Relaxed structures from a DFT study of wurtzite CdS (P63mc) with I on 1.39% of the S sites (2.8×10²⁰ cm⁻³); periodic array of neutral dopants, at the undoped r2SCAN+rVV10 lattice

They can include metastable forms, forms that only their symmetry keeps from distorting, and reference structures, such as a clean host or a free molecule. Many lattices were held, and may come from another functional.

A doped cell (72 Cd, 1 I and 71 S atoms), relaxed in r2SCAN on the undoped crystal's lattice:
144
Lattice="0 14.3539 0 -12.4308 7.1769 0 0 0 20.2083" pbc="T T T"
I 0 2.392 2.495
S -6.216 5.981 2.53
S -2.117 6.019 2.515
S -8.232 9.589 2.515
S -4.144 9.569 2.503
S 0 9.569 2.53
S -2.082 13.1 2.515
S -10.314 13.196 2.515
S -6.215 13.158 2.53
S -8.287 16.746 2.503
S -4.199 16.766 2.515
S -10.349 20.277 2.515
Cd -4.156 4.792 3.394
Cd -6.173 8.365 3.369
Cd -2.086 8.414 3.369
Cd -4.172 11.929 3.369
Cd 0 11.947 3.394
Cd -8.274 11.969 3.394
Cd -6.257 15.542 3.369
Cd -10.345 15.591 3.369
Cd -8.259 19.106 3.369
Cd 0 5.17 3.501
Cd -10.026 8.181 3.501
Cd -2.405 15.358 3.501
S -8.286 4.784 5.899
S -4.141 4.783 5.917
S -6.214 8.373 5.899
S -2.072 8.374 5.899
S -8.29 11.96 5.917
S -4.145 11.961 5.899
S 0 11.965 5.917
S -6.217 15.55 5.899
S -10.359 15.551 5.899
S 0 4.811 5.962
S -10.337 8.36 5.962
S -2.094 15.537 5.962
Cd 0 2.392 6.723
Cd -6.218 5.983 6.739
Cd -4.144 9.569 6.739
Cd 0 9.566 6.739
Cd -6.212 13.159 6.739
Cd -8.287 16.746 6.739
Cd -2.096 6.001 6.778
Cd -8.257 9.58 6.778
Cd -2.077 13.126 6.778
Cd -10.334 13.178 6.778
Cd -4.174 16.757 6.778
Cd -10.354 20.303 6.778
S -4.146 2.393 9.299
S 0 2.392 9.258
S -6.218 5.982 9.268
S -2.073 5.983 9.299
S -8.285 9.57 9.299
S -4.144 9.569 9.268
S 0 9.567 9.268
S -10.358 13.16 9.299
S -6.213 13.159 9.268
S -2.073 13.155 9.299
S -8.287 16.746 9.268
S -10.358 20.332 9.299
Cd -2.065 1.2 10.113
Cd -8.28 4.78 10.108
Cd -4.153 4.79 10.111
Cd 0 4.777 10.113
Cd -10.366 8.377 10.113
Cd -6.207 8.369 10.108
Cd -2.072 8.382 10.108
Cd -8.278 11.967 10.111
Cd -4.151 11.956 10.108
Cd 0 11.951 10.111
Cd -6.224 15.546 10.108
Cd -10.358 15.559 10.108
S -2.067 1.199 12.65
S -8.282 4.782 12.639
S -4.148 4.787 12.64
S 0 4.779 12.65
S -10.364 8.376 12.65
S -6.21 8.37 12.639
S -2.072 8.379 12.639
S -8.283 11.964 12.64
S -4.149 11.959 12.639
S 0 11.957 12.64
S -6.221 15.547 12.639
S -10.359 15.556 12.639
Cd -2.076 5.986 13.45
Cd -8.28 9.57 13.45
Cd -10.355 13.163 13.45
Cd -2.074 13.151 13.45
Cd -4.15 16.747 13.45
Cd -10.356 20.328 13.45
Cd 0 2.392 13.492
Cd -6.216 5.981 13.468
Cd -4.144 9.569 13.469
Cd 0 9.568 13.468
Cd -6.214 13.158 13.468
Cd -8.287 16.746 13.469
S -4.163 2.403 15.988
S 0 2.392 16.042
S -6.218 5.982 16.003
S -2.09 5.992 15.988
S -8.268 9.58 15.988
S -4.144 9.569 16.004
S 0 9.566 16.003
S -2.072 13.136 15.988
S -10.34 13.169 15.988
S -6.213 13.159 16.003
S -8.287 16.746 16.004
S -10.358 20.313 15.988
Cd -8.282 4.781 16.825
Cd -4.149 4.788 16.825
Cd 0 4.829 16.762
Cd -10.321 8.351 16.762
Cd -6.21 8.37 16.825
Cd -2.072 8.379 16.825
Cd -8.282 11.965 16.825
Cd -4.149 11.958 16.825
Cd 0 11.955 16.825
Cd -6.221 15.547 16.825
Cd -2.11 15.528 16.762
Cd -10.359 15.556 16.825
S 0 4.845 19.32
S -10.307 8.343 19.32
S -2.124 15.52 19.32
S -8.278 4.785 19.363
S -4.145 4.785 19.366
S -6.211 8.365 19.363
S -2.067 8.381 19.363
S -8.286 11.962 19.366
S -4.152 11.962 19.363
S 0 11.96 19.366
S -6.22 15.542 19.363
S -10.363 15.558 19.363
Cd 0 2.392 19.713
Cd -6.215 5.98 20.199
Cd -2.086 5.993 20.18
Cd -8.269 9.576 20.18
Cd -4.144 9.569 20.171
Cd 0 9.57 20.199
Cd -2.075 13.139 20.18
Cd -10.344 13.17 20.18
Cd -6.216 13.157 20.199
Cd -8.287 16.746 20.171
Cd -4.162 16.753 20.18
Cd -10.355 20.316 20.18
